Hg₃S₂Se (R3, rhombohedral)
functional: PET-MAD-S 1.6+D3(BJ) (machine-learned potential)
formation energy: -0.3 eV/atom

La₂FeGa₈ (P4/mmm, tetragonal)
functional: GGA-PBE
formation energy: -0.4 eV/atom

ordered ZnS₀.₈Te₀.₂ (R3m, rhombohedral)
functional: GGA-PBE
formation energy: -0.6 eV/atom

LaRu₃Si₂ (P6/mmm, hexagonal)
functional: r²SCAN
formation energy: -0.7 eV/atom

NbTiAlC (P6̄m2, hexagonal)
functional: GGA-PBE
remark: doubtful: it includes the strain energy of another functional's geometry
formation energy: -0.7 eV/atom

Ca₅OS₄ (I4/mmm, tetragonal)
functional: SCAN
remark: doubtful: it includes the strain energy of another functional's geometry
formation energy: -2.5 eV/atom

NaBiS₂ (Cccm, orthorhombic)
functional: MACE-MPA-0 (machine-learned potential)
formation energy: -0.7 eV/atom

LaCu₂Ge₂ (I4/mmm, tetragonal)
functional: LAK
remark: doubtful: it includes the strain energy of another functional's geometry
formation energy: -0.5 eV/atom

Hf₂N₂ClBr (Pmm2, orthorhombic)
functional: PBE+D3(BJ)
formation energy: -1.9 eV/atom

YScInN₃ (P3m1, trigonal)
functional: GGA-PBE
remark: doubtful: it includes the strain energy of another functional's geometry
formation energy: -1.1 eV/atom

LiNO₃ (R3̄c, rhombohedral)
functional: SevenNet-0 (machine-learned potential)
formation energy: -1.0 eV/atom
experiment: formation enthalpy -482.9 kJ/mol, or -1.001 eV/atom (298.15 K, National Bureau of Standards evaluation of thermochemical measurements)

CaF₂ (Pmc2₁, orthorhombic)
functional: vdW-DF
formation energy: -4.2 eV/atom
experiment: CaF2 (fluorite, Fm-3m): formation enthalpy -1215 kJ/mol (298 K)